Computed values

Task: estimate the r2SCAN meta-GGA result for Er3Al5O12 garnet.
Answer: lattice constant a 11.934 Å
When it is measured, a = 11.993 Å (garnet).

Q: What does vdW-DF2 give for Sr2Bi2O5 in Pnma?
A: The lattice constant a is 14.914 Å, the lattice constant b is 6.340 Å and the lattice constant c is 7.831 Å.
As measured, it has a = 14.307 Å (powder XRD, on the paper's own axes).

Task: estimate the BEEF-vdW result for 2H-SnS2 in P-3m1 (remark: without LO-TO splitting).
Answer: highest zone-center phonon frequency 328 cm⁻¹
In the lab, it shows a highest zone-centre phonon of 339 cm⁻¹ (single crystal, room-temperature far-infrared reflectivity).

Task: estimate the r2SCAN meta-GGA result for wurtzite ZnS.
Answer: isotropic shear modulus 34.8 GPa, isotropic Young's modulus 90.9 GPa, isotropic Poisson's ratio 0.306, elastic constant C11 127 GPa, elastic constant C12 58.7 GPa and elastic constant C13 45.5 GPa
In the lab, it shows a shear modulus of 33.3 GPa (single crystal), a Young's modulus of 87.3 GPa (single crystal), a Poisson's ratio of 0.31 (single crystal), a C11 of 131.2 GPa, a C12 of 59 GPa (single crystal, ultrasonic) and a C13 of 46 GPa (single crystal, ultrasonic).

Task: estimate the DFT-LDA result for InTe in Fm-3m (remark: without LO-TO splitting).
Answer: highest zone-center phonon frequency 93 cm⁻¹

Task: estimate the rVV10 result for Ta2AlC MAX phase in P63/mmc.
Answer: volume 14.6 Å³ per atom

Task: estimate the SCAN result for ErCl3 in C2/m.
Answer: volume 30.4 Å³ per atom

Q: What does r2SCAN+D4 give for NaCl-type LiI?
A: The formation energy is -1.37 eV per atom.
In the lab, LiI (Fm-3m) shows a formation enthalpy of -270.3 kJ/mol (cubic, 298 K).

Task: estimate the DFT-LDA result for rock salt TmTe (4f states included as valence states).
Answer: elastic constant C33 143 GPa, elastic constant C44 21.6 GPa and elastic constant C66 21.6 GPa
Experiment gives it a C44 of 18.6 GPa.

Q: What does AM05 give for β-LiAl in Fd-3m?
A: The formation energy is -0.14 eV per atom.
When LiAl (Fd-3m) is measured, the formation enthalpy is -48.1 kJ/mol (298 K).

Q: What does HISS give for Gd4GaSbS9 in Aea2 (at the r2SCAN geometry)?
A: The computed band gap is 3.51 eV.
As measured, it has a band gap of 2.41 eV (orthorhombic).

Q: What does rVV10 give for RbAuCl4 in C2/c?
A: The formation energy is -1.11 eV per atom.
As measured, it has a formation enthalpy of -614 kJ/mol (isoperibol solution calorimetry).

Q: What does r2SCANh give for Na2Ta4O11 in R-3c (on the r2SCAN structure)?
A: The computed least direct gap is 4.96 eV.
In the lab, it shows a smallest direct gap of 4.5 eV (powder, UV-vis diffuse reflectance).

Task: estimate the PBE0 result for MnAl2O4 spinel.
Answer: isotropic shear modulus 85.7 GPa, isotropic Young's modulus 225 GPa, isotropic Poisson's ratio 0.313, elastic constant C11 276 GPa, elastic constant C12 164 GPa and elastic constant C13 164 GPa
As measured, it has a shear modulus of 88.7 GPa (single crystal, Brillouin scattering), a C11 of 271.3 GPa (single crystal, Brillouin scattering) and a C12 of 164.8 GPa (single crystal, Brillouin scattering).

Task: estimate the r2SCAN0 result for Cr2N in P-31m (remark: in its own antiferromagnetic order).
Answer: net magnetic moment 0.00 μB per atom

Q: What does DFT-LDA give for rhombohedral B4C?
A: The electronic permittivity is 8.21.

Task: estimate the GLLB-SC result for NaCl-type BaSe (based on the r²SCAN-rVV10 crystal structure).
Answer: computed least direct gap 4.19 eV
In the lab, it shows a smallest direct gap of 3.66 eV (NaCl type, single crystal, 2 K, direct gap at X point).

Q: What does DFT (PBEsol) give for LiClO4 in Pnma?
A: The lattice constant a is 8.656 Å, the lattice constant b is 6.854 Å and the lattice constant c is 4.863 Å.
Measurements on LiClO4 (Pnma) find a = 8.645, b = 6.851, c = 4.825 Å (173 K, diffraction, on the paper's own axes).

Task: estimate the DFT (PBE) result for PtPb in P63/mmc.
Answer: lattice constant a 4.383 Å and lattice constant c 5.557 Å
Measurements on it find a = 4.26, c = 5.47 Å (B8_1).

Task: estimate the vdW-DF-cx result for BaMn2Sb2 in I4/mmm.
Answer: longitudinal speed of sound 3.40 km/s, transverse speed of sound 1.87 km/s and Debye temperature 209 K
When it is measured, the Debye temperature is 202 K (tetragonal ThCr2Si2-type, calorimetric, heat capacity).

Task: estimate the HSE06+D3 result for Cu3SbSe4 in I-42m.
Answer: formation energy -0.22 eV per atom
Measurements on Cu3SbSe4 (I-42m) find a formation enthalpy of -178.6 kJ/mol (298 K, EMF).

Task: estimate the DFT-LDA result for CeCu2Si2 in I4/mmm.
Answer: elastic constant C33 222 GPa, elastic constant C44 97.1 GPa and elastic constant C66 76.4 GPa

Q: What does r2SCAN meta-GGA give for Eu2ZnGe2OS6 in P-421m?
A: The lattice constant c is 6.143 Å.
Experimentally, it has a = 9.397, c = 6.159 Å (powder XRD).

Q: What does B3LYP give for chalcopyrite AgGaS2 in I-42d?
A: The bulk modulus is 57 GPa.
As measured, it has a bulk modulus of 60 GPa (give or take 8, by high-pressure x-ray diffraction).

Task: estimate the vdW-DF3-opt2 result for Y-124 (Ba2YCu4O8).
Answer: formation energy -1.87 eV per atom

Task: estimate the B3LYP result for C15 ZrCr2 in Fd-3m.
Answer: spin moment of Cr 3.25 μB

Task: estimate the revTPSS result for bcc Rb.
Answer: volume 92.8 Å³ per atom
As measured, Rb (Im-3m) has a volume of 88.37 Å³/atom (77 K, diffraction).

Q: What does r2SCANh give for α-GeSe in Pnma?
A: The volume is 24.7 Å³ per atom.
Measurements on GeSe (Pnma) find a volume of 22.91 Å³/atom (diffraction).

Q: What does BLYP give for CsCl-type CsBr in Pm-3m?
A: The bulk modulus is 10 GPa.
Experiment gives it a bulk modulus of 15.8 GPa (single crystal, 286 K, from single-crystal elastic constants).

Task: estimate the DFT (PBE) result for hexagonal FeGe (remark: in its own antiferromagnetic order).
Answer: net magnetic moment 0.00 μB per atom
Experimentally, FeGe (cubic B20, P213) has a saturation moment per atom of 0.5 μB.

Task: estimate the LAK result for AgIO3 in Pca21 (based on the r²SCAN-rVV10 crystal structure).
Answer: computed least direct gap 2.91 eV
As measured, it has a band gap of 3.4 eV (approximate value).

Q: What does rev-vdW-DF2 give for cubic SrTiO3 in Pm-3m?
A: The volume is 12.0 Å³ per atom.
Experimentally, it has a volume of 11.91 Å³/atom (diffraction).